[HSE] MnGa2S4 (I-4), spins ferromagnetic: calculated band gap = 2.89 eV [measured: MnGa2S4 (I-4): band gap 3.75 eV (single crystal, along c, spectroscopic ellipsometry)]
[r²SCAN] PdAu3 (I4/mmm), +1.5% uniaxial strain along [001]: mean transverse strain = -0.707 %
[GGA-PBE] ordered Co2Hf0.5Zr0.5Si2 (C2/m): volume = 13.6 Å³ per atom
[GGA-PBEsol] ordered ZnS0.875Se0.125 (P3m1): lattice constant a = 3.811 Å, lattice constant c = 24.97 Å, density = 4.371 g/cm³, mean distance to the nearest neighbour = 2.327 Å
[DFT-LDA] In5P4As (R3m): formation energy = -0.21 eV per atom
[GGA-PBE] hexagonal LiO (P63/mmc), -0.8% uniaxial strain along [11-20] (remark: without LO-TO splitting): highest zone-center phonon frequency = 799 cm⁻¹ [measured: unstrained LiO (P63/mmc): highest zone-centre phonon 790 cm⁻¹ (powder, Raman)]
[r²SCAN] LiZnF3 (Pnma) (remark: doubtful): hole mass (harmonic mean over directions) = 2.157 m_e
[PET-OMat-S (machine-learned potential)] Hf3CrC2N2 (P4mm), under biaxial strain of -1% in the (001) plane: energy relative to the unstrained cell = 4.002 meV/atom, mean in-plane stress, positive in tension = -5.677 GPa